| Crystal | Symmetry | Case | experimental value | Method | Result |
|---|---|---|---|---|---|
| C4Cl4S3 | P-1 | at 3 GPa | C4Cl4S3 (P-1) at ambient pressure: volume 21.18 Å³/atom (180 K, diffraction) | PET-OMAD-S+D3(BJ) (machine-learned potential) | mean atomic volume 16.5 Å³/atom |
| W5CoRu5Pt | Imm2 | using the Nb5CoRu5Pt cell parameters | - | DFT-PBEsol | electronic density of states near the Fermi level (within about 0.4 eV) 0.996 states/eV per atom; spin polarization around the Fermi energy -4.05 %; maximum spin magnetic moment on a single atom 0.947 μB |